First-principles data

compound; symmetry; theory; remark; result; experimental value
MoWO6; P21/c; HSE06; -; formation energy per atom -2.00 eV/atom; -
Lu2SiO5; P21/c; a learned potential, on slabs that it relaxed and DFT didn't; -; "area-weighted surface energy of the Wulff shape (MLIP-relaxed slabs, no DFT relaxation) 1.12 J m⁻²; percentage area of the dominant form in the equilibrium habit, from slabs optimised with a machine-learned interatomic potential and not DFT 34 %; flatness of the Wulff construction from slabs optimized with a machine-learned interatomic potential and not with DFT 1.16; equilibrium crystal shape (ECS) elongation from MLFF-relaxed slabs without DFT relaxation 1.42; Wulff particle sphericity Ψ (surface slabs relaxed by a machine-learning force field, not DFT) 0.86"; -
Al2Cu2Ca3O5S2; I4/mmm; r²SCAN; -; atomic volume 12.5 Å3/atom; -
half-Heusler PtHfGe; -; HSE06; -; calculated smallest valence-to-conduction band separation at the same k-point 2.02 eV; -
SnBaN2; R-3m; r²SCAN; -; total magnetic moment per atom 0.00 Bohr magnetons per atom; -
IrCu15B16S32; P-4; r2SCANh; -; calculated band gap 1.49 eV; -
(0001) Ge3Te2O12 surface; P-6; r²SCAN; -; surface energy per unit area 0.82 J m⁻²; -
In4Pd20B3; P-3m1; r²SCAN; -; "density 10.85 g cm⁻³; ΔE vs. competing phases 6 meV/atom; cohesive energy 4.49 eV/atom; density of states at the Fermi energy 0.35 per eV per atom"; -
(01-12) alpha-Bi surface; -; r2SCAN+rVV10; -; work function 4.10 eV; Bi (rhombohedral, R-3m): work function 4.34 eV
Ir2CuKS4; P-3m1; r²SCAN; -; atomic volume 19.2 Å3/atom; -
AlGaNi2; P4/mmm; r²SCAN; -; formation energy per atom -0.52 eV/atom; -
(10-13) AlHgAg surface; P-3m1; r²SCAN; -; work function 4.15 eV; -
Ni5Pa; F-43m; r²SCAN; -; "charge-current spin polarization Pj (majority spin positive) -40 %; ωp,min over all directions 2.37 eV; largest principal value of the plasma frequency tensor 2.37 eV; ρ0λ 17.2 10⁻¹⁶ Ω m²; ρ × λ (best axis) 17.2 10⁻¹⁶ Ω m²; resistivity scaling figure of merit ρ0 × λ (worst axis) 17.2 10⁻¹⁶ Ω m²"; -
V2TeO8; P-3; r2SCAN+U+rVV10; -; "modulus of elasticity in shear 21 GPa; Young's modulus of elasticity 52 GPa"; -
wurtzite BN; -; r²SCAN; -; "effective hole mass mh* along the direction of smallest mass 0.81 m_e; largest principal effective mass of holes 1.26 m_e; absolute VBM offset between spin channels 0.00 eV; energy separation to the next band at the valence band maximum 0.00 eV"; -
Cd2SbBr2; P21/c; HSE06; -; calculated band gap 1.52 eV; -
2H-ScCuO2; P63/mmc; HSE06; -; formation energy per atom -2.53 eV/atom; -
(102) AlCo4Fe6Mn surface; P4/nmm; r²SCAN; -; work function 4.09 eV; -
(131) CdCa2O3 surface; C2/m; r²SCAN; -; surface energy per unit area 0.77 J m⁻²; -
(011) Zr15Hf4ScLiO39 surface; P1; r²SCAN; may be polar; surface energy per unit area 1.26 J m⁻²; -
Ba5Sr2O9; I4/mmm; HSEsol; -; calculated band gap 3.15 eV; -
BeK2SiH6; P3m1; r²SCAN; -; "modulus of elasticity in shear 7 GPa; Young's modulus of elasticity 17 GPa"; -
ScHfCu2As3; R3m; r²SCAN; -; formation energy per atom -0.81 eV/atom; -
NiTeO3; R-3; r2SCAN+U; -; "maximum magnetic moment on an individual atom 1.70 Bohr magnetons; saturation magnetic polarisation Js 0.00 T; energetic preference for ferromagnetism over the lowest-lying alternative ordering -9 meV per magnetic atom"; NiTeO3 (Pnma): ordered moment 1.88 μB (for Ni, along b, 2.5 K, neutron powder diffraction)